Simulation summary

HSE06 predicts that ordered InAs<sub>0.8</sub>Sb<sub>0.2</sub> (I-4, tetragonal) (applied [001]–[110] shear of +1.2%) has a theoretical band gap of 0.28 eV.
As measured, unstrained AgGaO2 (R-3m) has an optical gap of 2.4 eV (powder, optical onset). M06 gives alpha-AgGaO<sub>2</sub> (applied [1-100]–[11-20] shear of +6.75%) a theoretical band gap of 2.71 eV.
r2SCAN predicts that Sr<sub>2</sub>Cu<sub>2</sub>HfSe<sub>5</sub> (C2/m, monoclinic) has a theoretical band gap of 0.28 eV.
PBEsol predicts that ordered Sn<sub>0.25</sub>Ge<sub>0.75</sub>Te<sub>2</sub> (P-4, tetragonal) has a theoretical band gap of 0.00 eV.
HSE06 predicts that Al<sub>3</sub>P<sub>2</sub>As (Imm2, orthorhombic) has a theoretical band gap of 2.17 eV.
HSE06 predicts that Mg<sub>2</sub>La<sub>2</sub>Ag<sub>3</sub>AuGa<sub>2</sub> (C2, monoclinic) has a theoretical band gap of 0.00 eV.
HISS predicts that MgAl2O4 (Cmcm) has a theoretical band gap of 8.49 eV.
evGW@r2SCAN predicts that KRbLaYTe<sub>2</sub>S<sub>2</sub> (P2/m, monoclinic) has a theoretical band gap of 3.40 eV.
As measured, In0.6Al0.4P (alloy, P63mc) has a band gap of 2.23 eV (nanostructure, 300 K, photoluminescence). r2SCAN+D4 predicts that ordered In<sub>0.6</sub>Al<sub>0.4</sub>P (I-4m2, tetragonal) has a theoretical band gap of 1.66 eV.
HSE06 predicts that LiC (Immm) has a theoretical band gap of 4.76 eV.
MS0 predicts that SbI<sub>3</sub>Br<sub>2</sub>Cl<sub>6</sub> (P-1, triclinic) (pressure: 1.5 GPa) has a theoretical band gap of 1.38 eV.
HSEsol+SOC gives Ag3Te2 (P4mm) a theoretical band gap of 0.00 eV.
HSEsol+SOC gives InLu2OZr (P4/mmm) a theoretical band gap of 0.00 eV.
OFR2 gives Sr<sub>4</sub>MnCuO<sub>6</sub> (C2/m, monoclinic) a theoretical band gap of 0.00 eV.
PBEsol+DMFT predicts that Hf<sub>3</sub>NbPd<sub>8</sub> (C2/m, monoclinic) (with the lattice vectors of NbV<sub>3</sub>Pd<sub>8</sub>) has a theoretical band gap of 0.00 eV.
HSE06+D3(BJ) predicts that GaB<sub>2</sub>N<sub>2</sub>P (P3m1, trigonal) has a theoretical band gap of 0.00 eV.
HSE06 gives Cu<sub>2</sub>Si (R-3m, rhombohedral) a theoretical band gap of 0.00 eV.
MN12-SX gives RhAsSe (P2<sub>1</sub>3, cubic) ((111) in-plane biaxial strain of +1.5%, no out-of-plane cell relaxation) a theoretical band gap of 1.74 eV.
HSE06 gives La<sub>2</sub>CuAuZn<sub>4</sub>SnGe (Amm2, orthorhombic) a theoretical band gap of 0.00 eV.
AM05 gives Pt5Cu4 (I4/mmm) a theoretical band gap of 0.00 eV.
HSE06 predicts that HgPbSe<sub>2</sub> (P-4m2, tetragonal) ((110) in-plane biaxial strain of +3%, no out-of-plane cell relaxation) has a theoretical band gap of 0.79 eV.
HSE06 gives HfNi2Si2 (I4/mmm) (-2% uniaxial strain along [001]) a theoretical band gap of 0.00 eV.
r2SCAN gives Ti2NbMg (P4/mmm) a theoretical band gap of 0.00 eV.
HSE06 gives KTaF<sub>6</sub> (Fm-3m, cubic) a theoretical band gap of 8.69 eV.
HSE12s predicts that LaRu<sub>2</sub>GeSi (I4mm, tetragonal) (with the lattice vectors of LaCo<sub>2</sub>GeSi) has a theoretical band gap of 0.00 eV.
PBEsol predicts that Al<sub>3</sub>GaC<sub>2</sub>O<sub>2</sub> (Fmm2, orthorhombic) (under uniaxial strain of -1.6% in the [010] direction) has a theoretical band gap of 0.76 eV.
HSE06 predicts that ZnAl<sub>2</sub>GeN<sub>4</sub> (Pm, monoclinic) has a theoretical band gap of 2.99 eV.
Experiment gives unstrained Mg2Si (cubic, Fm-3m) a band gap of 0.77 eV. HSE06 gives cubic Mg<sub>2</sub>Si (under uniaxial strain of +2.4% in the [001] direction) a theoretical band gap of 0.50 eV.
When unstrained W (Im-3m) is measured, the band gap is 0 eV (a metal, no gap). r2SCAN+rVV10 predicts that bcc W (under uniaxial strain of +1% in the [111] direction) has a theoretical band gap of 0.00 eV.
HISS+SOC predicts that TiIr<sub>7</sub> (Fm-3m, cubic) (biaxial ε<sub>∥</sub> = -1%, (001) plane) has a theoretical band gap of 0.00 eV.
TASK predicts that NiO<sub>2</sub> (P6<sub>3</sub>mc, hexagonal) (biaxial ε<sub>∥</sub> = +1.5%, (0001) plane) has a theoretical band gap of 1.31 eV.
HSE06 gives Y<sub>3</sub>TaN<sub>4</sub> (Cmmm, orthorhombic) a theoretical band gap of 0.00 eV.